Calculated properties

Within GGA-PBE, MnFeAs (P-62m) is found to have a total magnetic moment per atom of 1.49 μB per atom.
cubic PbTiO3 (Pm-3m) (started as Pm-3m) was studied in GGA-PBE (remark: without LO-TO splitting), where its highest phonon wavenumber at q = 0 (without LO–TO splitting) equals 462 cm-1. When PbTiO3 (tetragonal perovskite, P4mm) is measured, the highest zone-centre phonon is 626.8 cm⁻¹ (ceramic, 300 K, unpolarised Raman).
rock-salt HfN (Fm-3m) was studied in DFT-LDA, where its V/N equals 11.1 Å³/atom. Experimentally, it has a volume of 11.53 Å³/atom (diffraction).
NaSi2N3 (Cmc21) (+1.12% shear strain between [100] and [001]) was studied in DFT-LDA, where its E(ε) − E(0) equals 0.381 meV atom⁻¹ and its shear component of the stress tensor equals 1.042 GPa.
Within r²SCAN, orthorhombic ordered W0.5Mo0.5S3 (Amm2, no. 38) (biaxial ε_∥ = +1.5%, (001) plane) is found to have a D(E) averaged from about 0.2 eV below to about 0.2 eV above E_F of 0.260 states/eV per atom.
Sr2N (R-3m) (+0.8% uniaxial strain along [0001]) was studied in GGA-PBEsol, where its lowest zone-center optical phonon frequency (negative if imaginary) equals 100.5 cm-1.
ε-FeSi-type NiSi (biaxial ε_∥ = +1.6%, (001) plane) was studied in GGA-PBE, where its D(E) averaged from about 0.2 eV below to about 0.2 eV above E_F equals 0.330 states/eV per atom, its E(ε) − E(0) equals 2.750 meV atom⁻¹ and its mean in-plane normal stress in the tension-positive convention equals 1.836 GPa.
monoclinic MoSe3TeTi (P21/m, no. 11) (uniaxial [100] strain of -0.5%) was studied in rev-vdW-DF2, where its D(E) averaged from about 0.4 eV below to about 0.4 eV above E_F equals 0.342 states/eV per atom, its E(ε) − E(0) equals 0.211 meV atom⁻¹ and its uniaxial stress σ (positive in tension) equals -0.612 GPa.
Within DFT-LDA, Li2BiNbO6 (P4/m) is found to have a V/N of 11.7 Å³/atom.
Within B3LYP, rhombohedral ordered PbS0.5Te0.5 (R-3m, no. 166) is found to have a theoretical energy gap of 1.35 eV.
Within GW (G0W0@PBE), monoclinic ordered YSc0.5Ga0.5N2 (P2/m, no. 10) is found to have a theoretical energy gap of 1.06 eV.
SnGe6Pb (Pm) was studied in MACE-MPA-0 (machine-learned potential), where its bulk modulus equals 53 GPa.
Within HSE06@PBE, trigonal Hg3MgS6Zn2 (P3m1, no. 156) (in the CdHg3Zn2S6 lattice) is found to have a theoretical energy gap of 1.17 eV.
Within GGA-PBE, tetragonal InKTe2 (I4/mcm, no. 140) is found to have a cell length a of 8.823 Å, a c of 7.449 Å, a D_calc of 4.686 g cm⁻³, an average nearest-neighbor distance of 3.077 Å, a shortest K nearest-neighbour distance of 3.724 Å and a maximum first-shell bond length around potassium of 3.755 Å. Measurements on it find a = 8.52, c = 7.39 Å.
Within GGA-PBE, trigonal C6PbSi5 (P3m1, no. 156) (remark: doubtful: it includes the strain energy of another functional's geometry) is found to have a formation enthalpy of 0.17 eV atom⁻¹.
Within PBE+D3(BJ), tetragonal BaCuO4Sn (I4mm, no. 107) is found to have a V/N of 14.2 Å³/atom.